Simulation summary

[PBE+D3(BJ)] In2S3Sb2Te3 (#8): mean spacing of the layers = 9.461 Å
[LDA] Co2CuS4 (#227): formation energy = -0.65 eV per atom
[LDA] MnP(100) surface (#62), 7.7 Å film: work function = 4.88 eV
[PBE] dhcp Co(0001) surface (#194), 4.0 Å film: work function = 4.98 eV [experiment: Co (hcp, P63/mmc): work function = 5.1 eV ((0001) face, 300 K, photoemission)]
[PBEsol] CuLi2O2 (#71), neutral vacancy on the copper sublattice (V_Cu), 25-atom cell, from the pure elements (remark: doubtful): formation energy = 1.20 eV
[r2SCAN] Al3CuPtTi(010) surface (#38), 5.5 Å film (remark: doubtful: it includes the strain energy of another functional's geometry): surface energy = 1.89 J/m²
[PBE] Al3As4Ga3Sb2(010) surface (#8), 6.3 Å film: surface energy = 0.64 J/m²
[PBEsol] BiDyPt (#216): formation energy = -0.97 eV per atom